First-principles data

PBE gives GeBiSbTe4 (space group C2/m) (-1% biaxial strain in the (001) plane) a volume of 31.0 Å³ per atom.
In the lab, MgO (Fm-3m) shows a volume of 9.34 Å³/atom (300 K, diffraction). PET-OMat-S (machine-learned potential) predicts that zincblende magnesium oxide has a volume of 12.3 Å³ per atom.
LDA predicts that CrCS (space group Pmn21) (-0.8% biaxial strain in the (001) plane) has a volume of 10.5 Å³ per atom.
PET-OMAD-S (machine-learned potential) predicts that ordered In0.75Ga0.25P (space group No. 97) has a volume of 19.4 Å³ per atom.
PBEsol predicts that SiTa (space group No. 65) has a volume of 15.4 Å³ per atom.
vdW-DF-C09 gives 1T-hafnium diselenide a volume of 24.0 Å³ per atom.
r²SCAN predicts that MoRu3 (space group No. 194) (under biaxial strain of +1.5% in the (0001) plane) has a volume of 14.3 Å³ per atom.
PBEsol gives ordered In0.5Al0.5Sb (space group No. 156) a volume of 31.9 Å³ per atom.
r²SCAN predicts that ordered Zr0.5Ti0.5PdSn (space group No. 115) (P = 4 GPa) has a volume of 20.0 Å³ per atom.
LDA gives NbO6Sr2W (space group No. 83) a volume of 12.3 Å³ per atom.
PBE gives Al2InSb3 (space group No. 8) a volume of 32.2 Å³ per atom.
Measurements on unstrained Ti (P63/mmc) find a volume of 17.64 Å³/atom (diffraction). GFN1-xTB (tight binding) gives hcp titanium (under biaxial strain of -1.6% in the (10-10) plane) a volume of 17.9 Å³ per atom.
PET-OMat-S+D3(BJ) (machine-learned potential) gives Ga4Se3S (space group R3m) a volume of 23.7 Å³ per atom.
rVV10 predicts that MgPbSe2 (space group No. 99) (P = 2 GPa) has a volume of 26.6 Å³ per atom.
PET-OMAD-S (machine-learned potential) predicts that ordered ZrTa0.5Nb0.5Si2 (space group No. 10) (under biaxial strain of +2% in the (100) plane) has a volume of 17.8 Å³ per atom.
PET-OMat-S (machine-learned potential) predicts that CGePbSn (space group No. 156) has a volume of 23.3 Å³ per atom.
PBEsol predicts that ordered Hf0.5Zr0.5MoSi (space group No. 26) has a volume of 16.3 Å³ per atom.
rigid-ion Morse (force field) gives O6Si2Ti (space group No. 5) a volume of 14.4 Å³ per atom.
SevenNet-0 (machine-learned potential) gives CFeO2Sr (space group No. 123) (-1.5% axial strain in the [001] direction) a volume of 11.7 Å³ per atom.
EAM (force field) predicts that Fe3CoPdNi (space group Amm2) (-1.5% uniaxial strain along [001]) has a volume of 12.1 Å³ per atom.
rigid-ion Morse (force field) gives O8Si3Ti (space group No. 156) a volume of 18.5 Å³ per atom.
PBEsol predicts that sodium plumbite (space group No. 19) has a volume of 16.7 Å³ per atom.
r²SCAN predicts that TaTe8W (space group No. 89) (-1.5% axial strain in the [001] direction) has a volume of 29.7 Å³ per atom.
LDA gives GeI3Tl (space group No. 160) a volume of 38.8 Å³ per atom.
MACE-MPA-0 (machine-learned potential) gives FePtNi2 (space group P2/m) (+1.5% biaxial strain in the (010) plane) a volume of 12.7 Å³ per atom.
GFN1-xTB (tight binding) predicts that ordered W0.5Mo0.5SSe (space group No. 187) (under biaxial strain of -4.5% in the (0001) plane) has a volume of 16.8 Å³ per atom.
PBEsol gives ordered Ge0.75Si0.25 (space group No. 156) (under biaxial strain of -1.2% in the (0001) plane) a volume of 21.7 Å³ per atom.
PBE gives Ge2Pt3SiTi3 (space group No. 156) (under biaxial strain of +0.5% in the (0001) plane) a volume of 17.7 Å³ per atom.
PBE predicts that ordered Sc0.5In0.25Ga0.25N (space group No. 10) has a volume of 11.5 Å³ per atom.
PBEsol predicts that C6Ge5Pb (space group No. 156) has a volume of 12.9 Å³ per atom.
PBE predicts that BaO6PbZr2 (space group No. 123) has a volume of 14.9 Å³ per atom.
In experiments on unstrained TaN (P63/mmc), the volume is 9.89 Å³/atom (diffraction). r²SCAN predicts that tantalum nitride (space group No. 194) (under biaxial strain of -3% in the (0001) plane) has a volume of 10.3 Å³ per atom.